Calculated properties

Within SevenNet-0 (machine-learned potential), CsCl-type TiRu (remark: without LO-TO splitting) is found to have a highest optical phonon frequency at Γ of 148 cm^-1.

Within rev-vdW-DF2, CsCl-type RuAl (-4.5% uniaxial strain along [111], other dimensions held) (remark: without LO-TO splitting) is found to have a highest optical phonon frequency at Γ of 384 cm^-1.

Within DFT-r2SCAN, CaMgAu2 (P4/mmm) (remark: without LO-TO splitting) is found to have a highest optical phonon frequency at Γ of 242 cm^-1.

MgLu3O (magnesium lutetium oxide) (Pm-3m) was studied in MACE-MPA-0 (machine-learned potential) (remark: without LO-TO splitting), where its highest optical phonon frequency at Γ equals 280 cm^-1.

Within rev-vdW-DF2, Ag3Pd (Pm-3m) (remark: without LO-TO splitting) is found to have a highest optical phonon frequency at Γ of 184 cm^-1.

Within DFT-r2SCAN, Ge5S3Se2 (R-3m) (remark: without LO-TO splitting) is found to have a highest optical phonon frequency at Γ of 248 cm^-1.

Within EAM (force field), ZrNi6Al intermetallic (P4/mmm) (at 8 GPa) (remark: without LO-TO splitting) is found to have a highest optical phonon frequency at Γ of 357 cm^-1.

BaSrZrS4 (barium strontium zirconium sulfide) (P21/m) was studied in DFT-PBEsol (remark: without LO-TO splitting), where its highest optical phonon frequency at Γ equals 413 cm^-1.

Within PET-OMat-S (machine-learned potential), Ca3PbS4 (calcium lead sulfide) (P4/mmm) (remark: without LO-TO splitting) is found to have a highest optical phonon frequency at Γ of 269 cm^-1.

Within DFT-PBEsol, BaSrCu3O5 (Amm2) (-3% biaxial strain in the (001) plane) (remark: without LO-TO splitting) is found to have a highest optical phonon frequency at Γ of 606 cm^-1.

Ga3AlN4 (gallium aluminum nitride) (P-43m) was studied in DFT-PBEsol (remark: without LO-TO splitting), where its highest optical phonon frequency at Γ equals 693 cm^-1.

Within DFT-PBEsol, Cu2ZnSiS4 (Pc) (+2.4% biaxial strain in the (100) plane, other dimensions held) (remark: without LO-TO splitting) is found to have a highest optical phonon frequency at Γ of 476 cm^-1.

LiPd2Sn intermetallic (Fm-3m) was studied in DFT (LDA) (remark: without LO-TO splitting), where its highest optical phonon frequency at Γ equals 366 cm^-1.

Within DFT-r2SCAN, MgNbPt2 intermetallic (P4/mmm) (remark: without LO-TO splitting) is found to have a highest optical phonon frequency at Γ of 301 cm^-1.

BaZrN2 (barium zirconium nitride) (I-42d) was studied in DFT-PBEsol (remark: without LO-TO splitting), where its highest optical phonon frequency at Γ equals 774 cm^-1.

Within DFT-PBEsol, Be2ZnHgS4 (P-42m) (remark: without LO-TO splitting) is found to have a highest optical phonon frequency at Γ of 539 cm^-1.

Within HSE06+D3(BJ), Bi2S2Se (R-3m) (-0.8% uniaxial strain along [1-100]) (remark: without LO-TO splitting) is found to have a highest optical phonon frequency at Γ of 275 cm^-1.

BaPtGa intermetallic (P-6m2) was studied in BLYP (remark: without LO-TO splitting), where its highest optical phonon frequency at Γ equals 150 cm^-1.

Experimentally, unstrained NaH2N (Fddd) has a highest zone-centre phonon of 3261 cm⁻¹ (powder, 295 K, Raman spectroscopy). Within PBEsol+D3(BJ), NaH2N (P-421m) (-1.5% biaxial strain in the (001) plane, other dimensions held) (remark: without LO-TO splitting) is found to have a highest optical phonon frequency at Γ of 3193 cm^-1.

RbNaZnS2 (rubidium sodium zinc sulfide) (C2/c) was studied in DFT-PBEsol (remark: without LO-TO splitting), where its highest optical phonon frequency at Γ equals 326 cm^-1.

Experimentally, unstrained HfO2 (P21/c) has a highest zone-centre phonon of 773 cm⁻¹ (Raman scattering). anatase HfO2 (+1% uniaxial strain along [001]) was studied in DFT-r2SCAN (remark: without LO-TO splitting), where its highest optical phonon frequency at Γ equals 670 cm^-1.

Within DFT-r2SCAN, Cs3RbTe2 (P-4m2) (-0.75% biaxial strain in the (001) plane) (remark: without LO-TO splitting) is found to have a highest optical phonon frequency at Γ of 80 cm^-1.

Within MACE-MPA-0 (machine-learned potential), AgCdSbO4 (I-4) (on the lattice of AgZnSbO4) (remark: without LO-TO splitting) is found to have a highest optical phonon frequency at Γ of 700 cm^-1.

Within DFT-PBEsol, W2Mo4RuAg intermetallic (Pmmm) (remark: without LO-TO splitting) is found to have a highest optical phonon frequency at Γ of 264 cm^-1.